First-principles data

compound  symmetry  case  lab value  functional  result
TaSi2  P3112  Rh substituting for Si, 1 in 18  -  r2SCAN meta-GGA  ΔE_sub 0.87 eV
alpha-LiMgN(110) surface  F-43m  8.8 Å thin film  bulk LiMgN (alloy, Fm-3m): band gap = 3.3 eV  r2SCAN+rVV10  calculated direct band gap 1.789 eV